Simulation summary

BaSiSO6 (F-43m) was studied in MACE-MPA-0 (machine-learned potential) (remark: without LO-TO splitting), where its highest optical phonon frequency at Γ equals 580 cm^-1.
rhombohedral ordered AlP0.25As0.5Sb0.25 (R3m) (under uniaxial strain of +1% in the [0001] direction, other dimensions fixed) was studied in MACE-MPA-0 (machine-learned potential) (remark: without LO-TO splitting), where its highest optical phonon frequency at Γ equals 400 cm^-1.
Experimentally, unstrained Ge (4-layer polytype, P63/mmc) has a highest zone-centre phonon of 299 cm⁻¹ (powder, Raman). Within GFN1-xTB (tight binding), hexagonal-diamond Ge (P6_3/mmc) ((0001) biaxial strain, ε = +1.2%) (remark: without LO-TO splitting) is found to have a highest optical phonon frequency at Γ of 225 cm^-1.
rocksalt HfN (Fm-3m) (3 GPa) was studied in SCAN (remark: without LO-TO splitting), where its highest optical phonon frequency at Γ equals 499 cm^-1.
Within GFN1-xTB (tight binding), orthorhombic ordered Si0.5Sn0.5 (Pmma) ((001) biaxial strain, ε = -0.8%) (remark: without LO-TO splitting) is found to have a highest optical phonon frequency at Γ of 473 cm^-1.
CsCl-type LaHg (Pm-3m) (+3% biaxial strain in the (001) plane) was studied in PBEsol+SOC (remark: without LO-TO splitting), where its highest optical phonon frequency at Γ equals 79 cm^-1.
A 2D sheet of CuAlI4 (copper aluminum iodide) (biaxially strained in plane by +1%) was studied in DFT (PBE) (remark: without LO-TO splitting), where its highest optical phonon frequency at Γ equals 285 cm^-1.
Experimentally, unstrained InAs (zinc blende, F-43m) has a highest zone-centre phonon of 218.7 cm⁻¹ (300 K, micro-Raman backscattering). Within SevenNet-l3i5+D3(BJ) (machine-learned potential), InAs (indium arsenide) ((001) biaxial strain, ε = -3%) (remark: without LO-TO splitting) is found to have a highest optical phonon frequency at Γ of 209 cm^-1.
tetragonal LuTaO4 (lutetium tantalum oxide) (P-4m2) was studied in MACE-MPA-0 (machine-learned potential) (remark: without LO-TO splitting), where its highest optical phonon frequency at Γ equals 657 cm^-1.
Within PET-OMAD-S (machine-learned potential), B2 ScAl (Pm-3m) ((111) biaxial strain, ε = +3%) (remark: without LO-TO splitting) is found to have a highest optical phonon frequency at Γ of 291 cm^-1.
InAlN2 (P3m1) was studied in DFT-LDA (remark: without LO-TO splitting), where its highest optical phonon frequency at Γ equals 722 cm^-1.
cubic intermetallic AuNiZn2 (Fm-3m) was studied in DFT (PBEsol) (remark: without LO-TO splitting), where its highest optical phonon frequency at Γ equals 189 cm^-1.
NiAs-type MgTe ((10-10) biaxial strain, ε = -1%) was studied in DFT (PBEsol) (remark: without LO-TO splitting), where its highest optical phonon frequency at Γ equals 312 cm^-1.
Within DFT (PBEsol), NaCl-type CsH (remark: without LO-TO splitting) is found to have a highest optical phonon frequency at Γ of 402 cm^-1.
Within MACE-MPA-0 (machine-learned potential), trigonal Al3PAsSb (P3m1) (remark: without LO-TO splitting) is found to have a highest optical phonon frequency at Γ of 420 cm^-1.
Within DFT (PBEsol), tetragonal In2GaPSb2 (I-4m2) (remark: without LO-TO splitting) is found to have a highest optical phonon frequency at Γ of 284 cm^-1.
Within rigid-ion Morse (force field), Mg3ZnO4 (Cmmm) (-2.4% uniaxial strain along [010]) (remark: without LO-TO splitting) is found to have a highest optical phonon frequency at Γ of 717 cm^-1.
rhombohedral TaNb2N3 (tantalum niobium nitride) (R32) (-3% biaxial strain parallel to (0001), zero out-of-plane strain) was studied in DFT (PBEsol) (remark: without LO-TO splitting), where its highest optical phonon frequency at Γ equals 631 cm^-1.
Experiment gives CuS (P63/mmc) a highest zone-centre phonon of 475 cm⁻¹ (film, Raman spectroscopy). Within DFT (PBE), cubic CuS (copper sulfide) (F-43m) (remark: without LO-TO splitting) is found to have a highest optical phonon frequency at Γ of 266 cm^-1.
Within DFT-LDA, trigonal SnSi5 (tin silicide) (P3m1) ((0001) biaxial strain, ε = -1.2%) (remark: without LO-TO splitting) is found to have a highest optical phonon frequency at Γ of 496 cm^-1.
Within SevenNet-l3i5 (machine-learned potential), tetragonal Ba2HfPbO6 (barium hafnium lead oxide) (I4/m) (remark: without LO-TO splitting) is found to have a highest optical phonon frequency at Γ of 712 cm^-1.
Within PET-OMat-S (machine-learned potential), tetragonal NaLaSn2S6 (sodium lanthanum tin sulfide) (P4/mmm) (remark: without LO-TO splitting) is found to have a highest optical phonon frequency at Γ of 330 cm^-1.
Within PET-OMat-S (machine-learned potential), trigonal Hf2ZrC2N (P3m1) (remark: without LO-TO splitting) is found to have a highest optical phonon frequency at Γ of 630 cm^-1.
tetragonal InTe (indium telluride) (I4/mcm) ((001) biaxial strain, ε = +1%) was studied in DFT-LDA (remark: without LO-TO splitting), where its highest optical phonon frequency at Γ equals 189 cm^-1.